Formula; Space group; Theory; Result; expt.
α-GaLiO2; No. 166; DD-r2SCANH with spin-orbit coupling; energy by which the lowest direct gap exceeds the band gap with the DD-r2SCANH functional 0.20 eV; -
tetragonal ZrOS; P4/nmm; r²SCAN; formation energy -2.78 eV atom⁻¹; -
Ru2SrB2; No. 70; r²SCAN; "shear modulus μ 48 GPa; elastic modulus 132 GPa"; -
KCdHfF7; Cmcm; HSE; computed minimum direct band gap 7.46 eV; -
VMgKO4; No. 173; r²SCAN; "density ρ 2.53 g/cm³; E_coh per atom 5.33 eV atom⁻¹"; -
OsKNBr4; No. 129; GGA-PBE; "density ρ 3.49 g/cm³; signed distance to the hull of all other phases (positive above) 66 meV/atom; E_coh per atom 3.40 eV atom⁻¹"; -
Hg3Cs2Se4; No. 72; GGA-PBE; "density ρ 6.28 g/cm³; signed distance to the hull of all other phases (positive above) -26 meV/atom; E_coh per atom 2.00 eV atom⁻¹"; density = 6.83 g/cm³ (orthorhombic, X-ray density)
MgFeMo2O8; C2/m; r2SCAN+U; formation energy -2.12 eV atom⁻¹; -
NaIrO3; Cmcm; r²SCAN; V/N 11.2 Å³/atom; -
GdNBr3; No. 22; r²SCAN; "density ρ 3.28 g/cm³; signed distance to the hull of all other phases (positive above) 11 meV/atom; E_coh per atom 4.25 eV atom⁻¹"; -
AcHCl2; No. 194; rev-vdW-DF2; formation energy -2.00 eV atom⁻¹; -
Ru5Ta3B2; No. 127; r²SCAN; V/N 13.2 Å³/atom; -
Sn3Gd; No. 221; GGA-PBE; computed VBM–CBM gap 0.00 eV; -
NbI5; No. 194; optB86b-vdW; V/N 46.6 Å³/atom; NbI5 (P-1): volume = 37.95 Å³/atom (diffraction)
Cd2RaI4F2; No. 166; r2SCAN+rVV10; formation energy -1.77 eV atom⁻¹; -
Fe3CoKO7; No. 143; r2SCAN+U fit to orders; Néel temperature in the mean-field approximation from a fit to the energies of magnetic configurations 1758 K; -